First-principles data

crystal	symmetry	functional	B0 [GPa]	observed
O'3-NaNiO2	C2/m	BEEF-vdW	106	bulk modulus 119.6 GPa (monoclinic Jahn-Teller distorted layered, 290 K, high-pressure neutron powder diffraction)
pyrite FeS2	-	HSEsol	156	bulk modulus 142.7 GPa (pyrite, single crystal, 298 K, adiabatic)
cubic NbC	-	rVV10	287	bulk modulus 300 GPa (ultrasonic)
HoVO4	I41/amd	r²SCAN	148	bulk modulus 143 GPa (powder, high-pressure X-ray diffraction in argon)
L12-ordered CoPt3	-	PBE+D3	254	-
rutile-type MnF2	-	OFR2	97	bulk modulus 89.44 GPa (rutile, 293 K, adiabatic, Hill average of single-crystal constants, pulse ultrasonic)
hP12-WB2	-	vdW-DF-cx	330	bulk modulus 349 GPa (powder, ultrasonic)
orthorhombic Cr3C2	-	vdW-DF3-opt2	334	bulk modulus 319 GPa (polycrystal, ultrasonic interferometry)